We ran PET-OMAD-S (machine-learned potential) on Ca2AgSn in Amm2 (-1.6% uniaxial strain along [001]) and found that its volume is 26.9 Å³/atom.
When Hf2BiKO6 in Amm2, no. 38 ((100)-plane biaxial strain: +0.75%) is calculated with PBEsol, the volume is 14.1 Å³/atom.
We ran rigid-ion Morse (force field) on cubic ZrSrO3 (7.5 GPa) and found that its volume is 13.9 Å³/atom. In the lab, ZrSrO3 (Pnma) at ambient pressure shows a volume of 13.79 Å³/atom (diffraction).
We ran GFN1-xTB (tight binding) on ordered NbW0.5Mo0.5S4 in Pmm2, no. 25 (remark: doubtful: it relaxed to a cell whose proportions differ from the given one's by over 8%) and found that its volume is 16.5 Å³/atom.